First-principles data

According to r2SCAN+rVV10, Co2AlSn2 in P-3m1, no. 164 has an electronic DOS in a window of about ±0.2 eV centered on the Fermi energy of 0.328 states/eV per atom. Experimentally, unstrained CdSe (P63mc) has a volume of 28.05 Å³/atom (diffraction). According to OFR2, cadmium selenide in Fm-3m, no. 225 (+1.5% [001] uniaxial strain) has an average volume per atom of 22.6 Å^3/atom. According to SevenNet-l3i5 (machine-learned potential), VNi2Si in P21/m, no. 11 has a wavenumber of the lowest-lying optical phonon at the Brillouin zone centre (negative if imaginary) of 69.92 cm-1. At the r2SCAN meta-GGA level, Au2HgSiS3Se in Cm, no. 8 shows a calculated energy band gap of 0.68 eV. At the DFT-LDA level, ZrNbSe4 in P2/m, no. 10 shows an electronic DOS in a window of about ±0.2 eV centered on the Fermi energy of 0.459 states/eV per atom. At the DD-RSH-CAM level, MgZn5Se2Te4 in P3m1 (-1.2% biaxial strain in the (0001) plane) shows a calculated minimum direct band gap of 1.879 eV. According to vdW-DF2, HfNiCuAl in P-3m1, no. 164 has an electronic DOS in a window of about ±0.2 eV centered on the Fermi energy of 0.486 states/eV per atom. At the SevenNet-l3i5 (machine-learned potential) level, LiHg2AlSe4 in I-4 shows a B0 of 36 GPa.